First-principles data

| compound | symmetry | case | expt. | method | remark | result |
|---|---|---|---|---|---|---|
| PbSn | Pmma | - | - | DFT (PBEsol) | - | a 4.742 Å; b-axis length 4.763 Å; lattice parameter c 6.710 Å; ρ 7.142 g/cc; mean NN distance 2.884 Å; separation of the closest pair of atoms 2.858 Å |
| fluorite calcium fluoride | - | neutral missing calcium atom, calculated in a cell of 24 atoms | - | revPBE | - | total spin magnetic moment of the cell 2 μ_B; highest spin magnetic moment among all atomic sites 0.186 μ_B |
| MoV$_{4}$Si$_{3}$ | I4/mcm | - | - | revTPSS | doubtful: it includes the strain energy of another functional's geometry | formation energy from the elements -0.61 eV per atom |
| WMoTe$_{4}$ | Pmmn | ultrathin sheet, 2-layer-thick film | - | r2SCAN+rVV10 | - | ionisation energy 4.92 eV |
| Ag | R-3m | (0001) surface, 21.3 Å film | Ag (Fm-3m): work function 4.64 eV | r2SCAN meta-GGA | doubtful | work function 4.47 eV |
| hcp iron | - | - | Fe (Im-3m): volume 11.64 Å³/atom (10 K, diffraction) | DFT (PBE) | doubtful | volume 10.2 Å3/atom |
| fcc Ir | Fm-3m | neutral O interstitial, 27-atom cell | - | DFT (PBEsol) | - | maximum host-atom displacement 0.236 Å |
| CoCuSi$_{2}$ | - | film, in (010) orientation,, thickness: approx. 11 Å, indexing: ordered cell, substitution: Ag for outermost Cu | - | DFT (PBEsol) | - | mean NN distance 2.302 Å; vertical distance between the top and bottom atoms 10.64 Å; separation between a replacement atom and the closest atom in the rest of the thin film 2.505 Å |
| Ti$_{4}$C$_{3}$N | R$\bar{3}$m | oxygen-on-nitrogen substitution, 1-in-4 replacement | - | DFT (PBE) | - | a 3.055 Å; lattice parameter c 29.85 Å; mean dopant–neighbour distance over the 6 closest atoms 2.220 Å; change in cell volume per atom 0.323 % |
| ZrNbZn$_{2}$ | Amm2 | (010) face, t$_{film}$ = 4.7 Å | - | optB88-vdW | doubtful: it includes the strain energy of another functional's geometry | surface energy σ 1.79 J/m2 |
| NiMoP$_{2}$ | P6$_{3}$/mmc | (10$\bar{1}$0) face, t$_{film}$ = 5.8 Å | - | r2SCAN meta-GGA | - | work function 4.92 eV |
| TiSi (titanium monosilicide) | Cmmm | (100) face, t$_{film}$ = 3.6 Å | - | DFT (PBE) | - | work function 3.73 eV |